DFT results

At the HSE06 level, Al2LuScO6 in P-6m2 shows a theoretical smallest valence-to-conduction band gap at the same k-point of 4.304 eV.

At the PBE level, Nb5MoC3N3 in P3m1 shows a mean atomic volume of 10.9 Å³/atom.

At the HSE06 level, rutile TiO2 in P42/mnm shows a theoretical E_g of 3.14 eV. As measured, it has a band gap of 3.0 eV (rutile, bulk).

According to SevenNet-0+D3(BJ) (machine-learned potential), Ga4SnSiO10 in Amm2 (on the lattice of Al4SnSiO10) (remark: without LO-TO splitting) has a top zone-centre optical mode of 953 cm^-1.

At the LDA level, Ta3VO10 in Pm shows a theoretical E_g of 1.50 eV.

At the PBEsol level, rutile SnO2 in P42/mnm (+1% biaxial strain in the (001) plane) shows a theoretical smallest valence-to-conduction band gap at the same k-point of 0.324 eV. Experiment gives unstrained SnO2 (rutile, P42/mnm) a band gap of 3.7 eV.

At the PET-MAD-S 1.6 (machine-learned potential) level, HgSnN2 in R3m shows a min. optical phonon freq. at Γ (imag. as negative) of 48.43 cm^-1.

According to r2SCAN, SnGeSi2Se8 in Pmmm has a DOS within ~0.4 eV of E_F of 0.334 states/eV per atom.

According to PBE, Ni2PI in Pmn21 has an E_f of -0.15 eV atom⁻¹.

According to HSE06@PBE, disodium disilicate in Ccc2 (+0.5% biaxial strain in the (001) plane) has a theoretical smallest valence-to-conduction band gap at the same k-point of 6.358 eV.

According to PBEsol, caesium telluride in P63/mmc has an E_f of -1.00 eV atom⁻¹. Experimentally, Cs2Te (Pnma) has a formation enthalpy of -363 kJ/mol (at 298.15 K, by solution calorimetry).

At the PBE level, K2Au2I3Br3 in Fmm2 shows a crystal density of 4.511 g/cm^3, a mean nearest-neighbour distance of 2.770 Å, an a-axis lattice constant of 11.63 Å, a length of lattice vector b of 11.78 Å, a lattice constant c of 11.73 Å and a mean distance between the Br site and its first-shell neighbors of 2.495 Å.

According to PBEsol, Sc2InGa3N6 in Pm (+2% biaxial strain in the (001) plane) has an energy difference ΔE with respect to the unstrained lattice of 11.56 meV/atom and a ⟨σ_∥⟩ (tension positive) of 8.553 GPa.

At the PBE+D3(BJ) level, Si4C3Ge in Amm2 shows a DOS within ~0.2 eV of E_F of 0.100 states/eV per atom.

At the PBE level, Co2Ni2SiGe in P-6m2 shows an a-axis lattice constant of 3.962 Å, a lattice constant c of 4.992 Å, a crystal density of 8.221 g/cm^3, a mean nearest-neighbour distance of 2.343 Å, a shortest bond length from Co to its first coordination sphere of 2.287 Å and a first-shell Co bond distance (max.) of 2.616 Å.

According to r2SCAN, silver cobaltite in R-3m (on the lattice of NaCoO2) has a modulus of rigidity (Hill average) of 57.60 GPa, a Hill Young's modulus E_H of 162.6 GPa, a single-crystal elastic constant C11 of 433.6 GPa, a single-crystal elastic constant C12 of 202.2 GPa and a single-crystal elastic constant C13 of 269.9 GPa.

According to r2SCAN, CCOC in I4/mmm (+2.4% biaxial strain in the (001) plane) has a mean atomic volume of 16.4 Å³/atom. As measured, unstrained Ca2CuO2Cl2 (I4/mmm) has a volume of 15.99 Å³/atom (diffraction).

At the PBE level, MnNiZn2Te4 in Pmm2 (-1% biaxial strain in the (001) plane) (remark: doubtful) shows a first-shell Zn bond distance (max.) of 2.674 Å and a strain perpendicular to the (001) plane of 1.444 %.

According to MACE-MPA-0 (machine-learned potential), AlInGa2O6 in P-3m1 has a modulus of rigidity (Hill average) of 70.99 GPa, a Hill Young's modulus E_H of 187.6 GPa, a single-crystal elastic constant C11 of 268.4 GPa, a single-crystal elastic constant C12 of 174.9 GPa, a single-crystal elastic constant C13 of 106.2 GPa and a single-crystal elastic constant C33 of 273.3 GPa.

According to rev-vdW-DF2, SnSi2C3 in P3m1 has an E_f of 0.63 eV atom⁻¹.

At the GW (G₀W₀@PBE) level, AsGa3N4 in P3m1 shows a theoretical E_g of 0.40 eV.

According to rigid-ion Morse (force field), MgZnO2 in P-4m2 (+0.5% biaxial strain in the (001) plane) (remark: without LO-TO splitting) has a top zone-centre optical mode of 602 cm^-1.

According to PBE, MoZrN2 in Pnnm (on the lattice of MoRuN2) has a mean nearest-neighbour distance of 2.152 Å and a ⟨d⟩ from the Zr site to its 6 NNs of 2.170 Å.

At the LDA level, molybdenum mononitride in I4/mmm shows an E_f of -0.69 eV atom⁻¹. Measurements on MoN (phase not stated) find a formation enthalpy of -17 kcal/mol.